DFT results

SCAN gives wurtzite AlN (space group P63mc) a formation energy of -1.67 eV/atom. In experiments on AlN (P63mc), the formation enthalpy is -78.47 kcal/mol, or -1.701 eV/atom (hexagonal). PBEsol predicts that EuLiPSe₄ (space group Ama2) has a formation energy of -0.90 eV/atom. B3LYP gives potassium dimolybdate (space group P-1) a formation energy of -2.26 eV/atom. r2SCAN+rVV10 predicts that PtGd (space group Pnma) has a formation energy of -1.26 eV/atom. As measured, PtGd (Pnma) has a formation enthalpy of -218.6 kJ/mol (powder, direct synthesis calorimetry).